DFT results

GeZr2NbO8 [P-4m2] / GGA-PBEsol / volume: 10.8 A^3/atom
cubic intermetallic TiRu2Ag [Fm-3m, cubic] / GGA-PBE / volume: 15.1 A^3/atom
trigonal ZrWAlC (zirconium tungsten aluminum carbide) [P3m1, trigonal], P3m1 configuration, 33% heteroatomic pairs / r²SCAN / volume: 14.9 A^3/atom
In2Ga3TiSb6 [Pmm2] / PET-OMat-S (machine-learned potential) / volume: 32.5 A^3/atom
trigonal Cu2InScO4 (copper indium scandium oxide) [P-3m1, trigonal] / SevenNet-0 (machine-learned potential) / volume: 13.6 A^3/atom
tetragonal V3Mn3Ga2N2 (vanadium manganese gallium nitride) [P-4m2, tetragonal], -1% isotropic strain within the (110) plane / GGA-PBE / volume: 11.5 A^3/atom
monoclinic intermetallic Ni2Cu3 [C2/m, monoclinic], ε_[100] = -1%, uniaxial / GGA-PBEsol / volume: 10.9 A^3/atom
monoclinic Ga4Al4As7Sb [Pm, monoclinic], ε_[001] = -3%, uniaxial / GFN1-xTB (tight binding) / volume: 23.1 A^3/atom
monoclinic SnSi3O8 [C2, monoclinic], ε_[010] = +1.5%, uniaxial / GGA-PBEsol / volume: 15.8 A^3/atom
YBCO (YBa2Cu3O7), +3% uniaxial strain along [100] / GGA-PBEsol / volume: 13.1 A^3/atom; vs experiment: unstrained YBa2Cu3O7 (Pmmm): volume 13.24 Å³/atom (diffraction)
Ge6SiC3 [R3m] / rev-vdW-DF2 / volume: 16.1 A^3/atom
rhombohedral GaAs (gallium arsenide) [R-3m, rhombohedral] / CHGNet 0.3.0 (machine-learned potential) / volume: 24.7 A^3/atom; vs experiment: GaAs (F-43m): volume 22.59 Å³/atom (diffraction)
Zr2AlN [P63/mmc], -2% biaxial strain in the (0001) plane / PET-MAD-S 1.6 (machine-learned potential) / volume: 16.0 A^3/atom
orthorhombic TiGeSi2O8 [Immm, orthorhombic], +1% isotropic strain within the (100) plane / MACE-MPA-0 (machine-learned potential) / volume: 9.2 A^3/atom
NaTlO [P63mc], +0.5% biaxial strain in the (0001) plane / GGA-PBEsol / volume: 20.0 A^3/atom
rhombohedral In2B3Sb5 [R3m, rhombohedral] / GGA-PBE / volume: 24.9 A^3/atom
FePd [R-3m] / EAM (force field) / volume: 13.3 A^3/atom
orthorhombic intermetallic TiNb [Cmmm, orthorhombic] / PET-MAD-S 1.6 (machine-learned potential) (remark: doubtful: it relaxed to a cell whose proportions differ from the given one's by over 8%) / volume: 17.7 A^3/atom
tetragonal intermetallic FePtNi6 [P4/mmm, tetragonal], ε_[110] = +3%, uniaxial / MACE-MPA-0 (machine-learned potential) / volume: 11.8 A^3/atom
orthorhombic intermetallic Fe3CoPdNi7 [Pmm2, orthorhombic], +0.75% isotropic strain within the (001) plane / GGA-PBEsol / volume: 11.1 A^3/atom
orthorhombic ZrNbSi4 (zirconium niobium silicide) [Amm2, orthorhombic] / SevenNet-0 (machine-learned potential) / volume: 16.1 A^3/atom
trigonal HgCdSe2 (mercury cadmium selenide) [P3m1, trigonal], P = 2 GPa / PBEsol+D3(BJ) / volume: 26.9 A^3/atom
rhombohedral PbSiC2 [R3m, rhombohedral] / GGA-PBEsol / volume: 14.0 A^3/atom
Mg2Pb [Fm-3m], at 6 GPa / r²SCAN / volume: 23.7 A^3/atom; vs experiment: Mg2Pb (Fm-3m) at ambient pressure: volume 26.38 Å³/atom (293 K, diffraction)
α-cristobalite SiO2, ε_[100] = +2.4%, uniaxial / r²SCAN / volume: 14.8 A^3/atom; vs experiment: unstrained SiO2 (P41212): volume 14.11 Å³/atom (10 K, diffraction)
6H-SiC [P63mc], started as P63mc (form 2) / PBE+D3(BJ) / volume: 10.3 A^3/atom; vs experiment: volume 10.36 Å³/atom (6-layer polytype, diffraction)
hexagonal Pd2Ge (palladium germanide) [P63/mmc, hexagonal], P = 6 GPa / PET-OMAD-S (machine-learned potential) / volume: 14.1 A^3/atom
SnVN2F2 [Pm] / PET-OMat-S (machine-learned potential) / volume: 12.3 A^3/atom
cubic intermetallic Ag2Pb [Fm-3m, cubic] / r²SCAN / volume: 24.5 A^3/atom
monoclinic In3AlO6 (indium aluminum oxide) [Cm, monoclinic], P = 4 GPa / GGA-PBE / volume: 12.8 A^3/atom
orthorhombic intermetallic Ru5Rh [Pmm2, orthorhombic] / PET-OMAD-S (machine-learned potential) / volume: 13.3 A^3/atom
gamma-InSe, P = 3 GPa / PBE+D3(BJ) / volume: 27.0 A^3/atom